Calculated properties

CsRbTeZn (#216) was studied in r²SCAN (remark: without LO-TO splitting), where its ω_max(Γ) equals 78 1/cm.

PbTe (#194) (-1.2% biaxial strain in the (11-20) plane) was studied in revTPSS, where its atomic volume equals 34.4 Å^3/atom. In the lab, unstrained PbTe (Fm-3m) shows a volume of 33.36 Å³/atom (120 K, diffraction).

AlGa2Ni2 (#164) (+1% biaxial strain in the (0001) plane, other dimensions held) was studied in SOGGA, where its DOS within ~0.2 eV of EF equals 0.277 states/eV per atom, its strain energy Es equals 2.581 meV per atom and its mean biaxial stress (tension positive) equals 3.358 GPa.

GeSe2 (C2221) (on the lattice of SiSe2) was studied in r2SCAN+D3(BJ), where its computed minimum direct energy gap equals 1.643 eV. Measurements on unstrained GeSe2 (P21/c) find a band gap of 2.5 eV (crystalline).

Within HSE, As3Ga4InN2 (#160) is found to have a computed bandgap energy of 0.00 eV.

Within PET-OMAD-S (machine-learned potential), pyrite-type SiO2 (Pa-3) (at 3 GPa) is found to have an atomic volume of 7.3 Å^3/atom. As measured, SiO2 (P3121) at ambient pressure has a volume of 12.62 Å³/atom (diffraction).

BiNbO4 (#13) was studied in SevenNet-0+D3(BJ) (machine-learned potential), where its atomic volume equals 13.4 Å^3/atom. When BiNbO4 (P-1) is measured, the volume is 13.55 Å³/atom (diffraction).

N4Sn3 (#62) was studied in PET-MAD-S 1.6+D3(BJ) (machine-learned potential), where its lowest zone-centre optic mode frequency (negative when imaginary) equals -76.98 1/cm.

AsPdRh (#216) (on the lattice of RhNiAs) was studied in vdW-DF2, where its DOS within ~0.2 eV of EF equals 0.538 states/eV per atom and its average vF equals 4.563 10⁵ m/s.

Within LDA, OTa (#166) (at 8 GPa) is found to have an atomic volume of 10.3 Å^3/atom. When OTa (Fm-3m) at ambient pressure is measured, the volume is 10.50 Å³/atom (diffraction).

Ca3GaO (#221) (+1.6% biaxial strain in the (001) plane) was studied in LDA, where its DOS within ~0.2 eV of EF equals 0.753 states/eV per atom.

Pb4CdSe5 (R-3m) was studied in GGA-PBEsol, where its C33 equals 79.59 GPa, its C44 equals 33.70 GPa, its Poisson's ratio (Voigt–Reuss–Hill average) equals 0.312, its polycrystalline P-wave velocity equals 3.305 km/s, its polycrystalline transverse sound velocity equals 1.726 km/s and its θD^el equals 191.5 K.

As2Nb5P4Ta (#1) was studied in GGA-PBEsol, where its computed bandgap energy equals 0.00 eV.

NiSi2Zr (#129) was studied in OFR2 (remark: doubtful: it includes the strain energy of another functional's geometry), where its formation enthalpy equals -0.67 eV per atom.

CsScTe2 (#160) was studied in GGA-PBEsol, where its lowest zone-centre optic mode frequency (negative when imaginary) equals 56.41 1/cm, its orientation-averaged phonon thermal conductivity at 300 K equals 1.976 W/mK, its 300 K lattice thermal conductivity (LTC) transverse to the c axis equals 2.137 W/mK, its κL along the c axis at 300 K equals 1.655 W/mK and its κl,avg (300 K, no isotope scattering) equals 1.989 W/mK.

SnPtSe4 (Imma) was studied in r²SCAN, where its a-axis lattice constant equals 7.501 Å, its b-axis lattice constant equals 7.697 Å, its lattice parameter c equals 10.63 Å, its density equals 6.816 g/cm³ and its average nearest-neighbor distance equals 2.554 Å.